Y3CuGeS7 [P63]
functional: GW (G0W0@r2SCAN)
quasiparticle residue at the top of the valence band: 0.74
Z(CBM): 0.79

V7S8 [P-1, no. 2]
functional: r²SCAN
3d-projected local density of states at the Fermi level per eV per vanadium atom: 0.14
3p-projected local density of states at the Fermi level per eV per sulfur atom: 0.015

Fe4CoIr7 [P-3m1, no. 164]
functional: r²SCAN
highest spin moment in any atom-centred sphere: 3.07 μB

Ce2Ni3Os [R-3m, no. 166]
functional: r²SCAN
bare intraband plasma frequency ħω_p: 3.16 eV
first (lowest) plasmon energy: 13.67 eV
plasmonic quality factor −ε1/ε2 at 633 nm: 0.10
αs (opaque sample): 36 %
T_vis of a 10 nm film: 13 %
width of the hyperbolic region: 0.00 eV

HfVI6 [P-31m, no. 162]
functional: r2SCAN+U+rVV10
computed Eg: 1.9 eV

Sc8CTe4Se3 [R-3m, no. 166]
functional: r²SCAN
electron occupation of the 3d subshell per scandium atom: 1.9
band center ε_3d − EF of occupied Sc states: -2.91 eV
electron occupation of the 2p subshell per carbon atom: 3.5
band center ε_2p − EF of occupied C states: -2.99 eV
electron occupation of the 5s subshell per tellurium atom: 1.7
band center ε_5s − EF of occupied Te states: -12.29 eV

Sr4Pt2Cu [R-3m, no. 166]
functional: r²SCAN
formation energy: -0.5 eV/atom

Ag6Au2In [C2/c, no. 15]
functional: r²SCAN
density of states at the Fermi energy: 0.25 per eV per atom

NiIrGe2 [Pmc21, no. 26]
functional: r²SCAN
plasma frequency: 3.52 eV
root mean square (RMS) electron velocity on the Fermi surface: 4.87 ×10⁵ m/s
λ × ρ0: 20.8 ×10⁻¹⁶ Ω m²
smallest intraband plasma frequency: 2.75 eV
max. plasma freq.: 4.41 eV
ρλ product along the best axis: 14.2 ×10⁻¹⁶ Ω m²

RbCeAuTe3 [Cmcm, no. 63]
functional: HSE06
computed Eg: 0.9 eV

C10H12N2O5 [P21, no. 4]
functional: HSE06
computed minimum direct band gap: 4.70 eV
computed band-gap energy (incl. SOC): 4.65 eV

KAgHoCl5 [C2/c]
functional: r2SCAN+rVV10
formation energy: -2.1 eV/atom

Sr2CoWO6 [P21/c]
functional: r2SCAN+U
highest spin moment in any atom-centred sphere: 2.62 μB
altermagnetic stabilisation energy, min E_other − min EAM: -8.2 meV per magnetic atom
measured: ordered moment 2.35 μB (powder, for Co, 4 K, neutron diffraction)

RuIr3Si2 [Pmc21, no. 26]
functional: r²SCAN
formation energy: -0.5 eV/atom

Sr3Ga3Ge2NbO14 [P321, no. 150]
functional: r²SCAN
shear elastic modulus: 46.7 GPa
modulus of elasticity in tension: 121 GPa
Poisson's ratio σ: 0.30
density ρ: 4.97 g/cm³
bulk modulus (K): 99.9 GPa
universal elastic anisotropy index: 0.17

K2FeF5·H2O [C2/c, no. 15]
functional: r2SCAN+U
shortest O–H distance: 0.99 Å
shortest H–F distance: 1.57 Å
shortest Fe–F distance: 1.92 Å
shortest K–F distance: 2.65 Å

LiGd2FeO6 [R-3]
functional: r2SCAN+U shifted to the HSE06 gap
E_onset (direct absorption, α = 1/μm): 2.84 eV
computed offset of the absorption onset above the band gap: 0.18 eV
E_onset (direct absorption, α = 10/μm): 2.97 eV
linear absorption coefficient (direct transitions, 589 nm): 0.00 per μm
ideal solar cell efficiency for a 0.5 μm thick absorber with direct absorption only: 6.1 %

CaY2ZrO6 [R3, no. 146]
functional: r2SCAN shifted to the HSE06 gap
n∞: 1.92
ε∞: 3.67
index of refraction n for 589 nm light: 1.95
zero-frequency electronic birefringence Δn(0): 0.044
birefringence at 589 nm: 0.047
Abbe number: 43

YFeNiSi2 [I-4m2, no. 119]
functional: r²SCAN
logarithmic derivative of the magnetic moment with respect to volume: 2.26
bulk modulus (K): 128 GPa

Gd2Al3Ge4 [Cmce]
functional: r²SCAN
mean Bader atomic volume of gadolinium: 18.0 Å^3
mean Bader atomic volume of aluminum: 9.6 Å^3
mean Bader atomic volume of germanium: 27.5 Å^3

CsCl5 [C2/m]
functional: r2SCAN+rVV10
hole effective mass along [10−1]: 1.3 m0
hole effective mass along a direction 17° from [101]: 1.9 m0
hole effective mass along the b axis: 7.1 m0

CaAuZn [Pnma]
functional: r²SCAN
width of the hyperbolic region: 0.00 eV
⟨ε2^inter⟩ (800–2500 nm): 30

YFeCo3B [P6/mmm, no. 191]
functional: r²SCAN
electric field gradient Vzz at B: -0.29 ×10²¹ V/m²
asymmetry parameter of the electric field gradient at B: 0.00
size of the B NMR quadrupolar coupling CQ: 0.283 MHz
highest zero-field quadrupole resonance frequency of the B nuclei: 0.142 MHz

Y3Co2Ge4 [C2/m]
functional: r²SCAN
density of states at the Fermi energy: 0.46 per eV per atom